When Au1 K3 P2 Rb2 in #194 is calculated with r2SCAN+rVV10 shifted to the HSE06 gap, the calculated absorption onset relative to the band gap is 0.51 eV, the photon energy at which the direct absorption coefficient reaches 10 μm⁻¹ is 2.13 eV, the 589 nm absorption coefficient due to k-conserving transitions is 8.5 per μm and the ideal PCE at 0.5 μm absorber thickness (direct transitions only) is 20.2 %.

When Ba2 Pd5 Zn12 in #166 is calculated with DFT (r2SCAN), the ε2^inter(0.5 eV) is 92, the ε2^inter(0.75 eV) is 66, the ε2^inter(1 eV) is 48, the ε2^inter(1.25 eV) is 35, the ε2^inter(1.5 eV) is 27 and the ε2^inter(2 eV) is 14.

When Ca9 N2 Sb3 in #164 is calculated with r2SCAN+rVV10, the average interband contribution to Im(ε) in the 800–2500 nm range is 5.4.

We ran DFT (r2SCAN) on Al3 Bi3 Y10 in #189 and found that its electronic density of states at the Fermi level N(EF) is 0.57 per eV per atom.

We ran r2SCAN shifted to the HSE06 gap + spin-orbit coupling on Au2 Ba1 Si1 Te4 in #23 and found that its calculated absorption onset relative to the band gap is 1.13 eV, its photon energy at which the direct absorption coefficient reaches 10 μm⁻¹ is 2.24 eV, its 589 nm absorption coefficient due to k-conserving transitions is 6.3 per μm and its ideal PCE at 0.5 μm absorber thickness (direct transitions only) is 7.5 %.

We ran DFT (r2SCAN) on Nb5Ga2Ge in I4/mcm and found that its number of electrons in occupied 4d states per Nb atom is 4.2, its barycentre of the filled part of the Nb 4d band referenced to the Fermi energy is -1.93 eV, its number of electrons in occupied 4s states per Ga atom is 1.0, its barycentre of the filled part of the Ga 4s band referenced to the Fermi energy is -7.02 eV, its number of electrons in occupied 4p states per Ga atom is 2.3 and its barycentre of the filled part of the Ga 4p band referenced to the Fermi energy is -2.77 eV.

When Mg1 Rh2 Sc2 in #127 is calculated with DFT (r2SCAN), the ε2^inter(3 eV) is 12 and the ε2^inter(5 eV) is 9.7.

When Mn1 Nb2 Ru3 in #194 is calculated with DFT (r2SCAN), the Bader volume averaged over Nb sites is 14.5 Å³, the Bader volume averaged over Mn sites is 11.1 Å³ and the Bader volume averaged over Ru sites is 16.8 Å³.

When Ba2 O6 Ru1 Sr1 in #225 is calculated with DFT (r2SCAN), the ε2^inter(0.5 eV) is 1.1, the ε2^inter(0.75 eV) is 0.13, the ε2^inter(1 eV) is 0.17, the ε2^inter(1.25 eV) is 0.51, the ε2^inter(1.5 eV) is 0.94 and the ε2^inter(2 eV) is 3.0.

We ran DFT (r2SCAN) on Al1 Ga1 La1 Pt2 in #129 and found that its ⟨q_Bader⟩(La) is 1.65 e, its ⟨q_Bader⟩(Pt) is -1.93 e, its ⟨q_Bader⟩(Ga) is 0.41 e and its ⟨q_Bader⟩(Al) is 1.80 e.

We ran r2SCAN+rVV10 on C₁₂H₁₆N₆O₂ in #15 and found that its energy above the convex hull is 168 meV/atom, its cohesive energy is 4.76 eV atom⁻¹ and its density is 1.41 g/cm3.

We ran r2SCAN+rVV10 on Ag2 Cs1 Sb1 in #166 and found that its first-neighbor distance r(Ag–Sb) is 2.83 Å and its first-neighbor distance r(Cs–Ag) is 3.53 Å.

We ran DFT (r2SCAN) on potassium zinc phosphate in #33 and found that its V/N is 14.5 Å3/atom. Experimentally, KZnPO4 (Pna21) has a volume of 15.30 Å³/atom (diffraction).

When Co1 Fe1 V6 in #139 is calculated with DFT (r2SCAN), the plasma energy is 3.44 eV, the vF,rms is 3.16 ×10⁵ m/s, the product of resistivity and mean free path is 14.6 ×10⁻¹⁶ Ω m², the ωp,min is 2.92 eV, the plasma frequency along the direction where it is highest is 3.68 eV and the ρλ along the most favorable axis is 12.7 ×10⁻¹⁶ Ω m².

When In2 Y3 Zn9 in #71 is calculated with DFT (r2SCAN), the ΔEf is -0.39 eV atom⁻¹.

We ran DFT (r2SCAN) on Sc6Hf2Zr in P-6m2 and found that its volume dependence of the magnetic moment, ∂ln m/∂ln V is -0.35 and its bulk modulus is 67.6 GPa.